Simulation summary

formula, symmetry, system, lab value, method, result
tetragonal CuO, P4_2/mmc, -, CuO (C2/c): volume = 10.11 Å³/atom (diffraction), DFT (PBE), mean atomic volume 11.2 Å³ per atom
Cs2FBr, Fm-3m, -, -, DFT (PBEsol), mean atomic volume 32.2 Å³ per atom
orthorhombic Sn2GeSi, Pmm2, ε_biax = +0.75% in the (100) plane, -, r2SCAN meta-GGA, cell parameter a 4.225 Å; cell length b 4.327 Å; c-axis length 6.161 Å; mass density 4.985 g/cm³; average nearest-neighbour interatomic distance 2.567 Å; minimum first-shell distance around Ge 2.493 Å
monoclinic Y4AsO4Cl, P2/m, "ε_[010] = +0.5%, uniaxial", -, DFT-LDA, orientationally averaged effective hole mass (harmonic average) 0.682 mₑ; strain-induced change in total energy 0.197 meV per atom; longitudinal stress in uniaxial tension (+) or compression (−) 0.783 GPa
tetragonal NbTiN2, P4/mmm, -, -, MACE-MPA-0 (machine-learned potential), relative total energy (P-6m2 phase taken as zero) -72.42 meV per atom
trigonal SnSi5C6, P3m1, "uniaxial ε_[11-20] = +3%, ε_⊥ = 0", -, GFN1-xTB (tight binding), orientationally averaged effective hole mass (harmonic average) 1.159 mₑ; strain-induced change in total energy 12.31 meV per atom; longitudinal stress in uniaxial tension (+) or compression (−) 11.05 GPa
trigonal Zn2Cd3MgS6, P3m1, ε_biax = -1% in the (0001) plane, -, DFT (PBE), mean atomic volume 23.3 Å³ per atom
tetragonal Ir2Sr2O5, P4/mmm, -, -, LAK, D(E) averaged from about 0.2 eV below to about 0.2 eV above E_F 0.294 states/eV per atom; spin polarization near the Fermi level -77.53 %; maximum spin magnetic moment on a single atom 0.959 μ_B
cubic Hg3Sb, Fm-3m, -, -, DFT (PBEsol), mass density 12.48 g/cm³; average nearest-neighbour interatomic distance 3.151 Å; cell parameter a 7.276 Å; average distance from the Hg site to its 8 nearest neighbors 3.151 Å
hexagonal NbWS2Te2, P-6m2, -, -, PBE+D3(BJ), ΔH_f -0.58 eV/atom
orthorhombic NiPdCoMn, Pmm2, -, -, DFT-LDA, net magnetic moment μ 1.45 Bohr magnetons per atom
TlNaCl2, P4/mmm, -, -, DFT (PBEsol), "lowest Γ-point phonon frequency excluding acoustic modes (imaginary reported as negative) 36.34 cm⁻¹; orientationally averaged electronic relative permittivity ε_r,∞ 4.209; n_avg (long-wavelength limit, mean over directions) 2.052; birefringence n_∥ − n_⊥ relative to the optic axis -0.076"
tetragonal Ti2LaKO6, P4/mmm, -, -, DFT (PBE), lowest Γ-point phonon frequency excluding acoustic modes (imaginary reported as negative) -112.6 cm⁻¹
2H-WSSe, -, ε_biax = -2% in the (0001) plane, "WSSe (alloy, P63/mmc): optical gap = 1.77 eV (1 layer, micro-photoluminescence peak)", HSE06@PBE, calculated lowest direct bandgap 2.524 eV
RuCo4Si10, R-3m, -3% uniaxial strain along [0001], -, PET-OMat-S (machine-learned potential), mean atomic volume 13.2 Å³ per atom
monoclinic MoPtTe4, P2/m, -, -, DFT-LDA, calculated bandgap energy 0.00 eV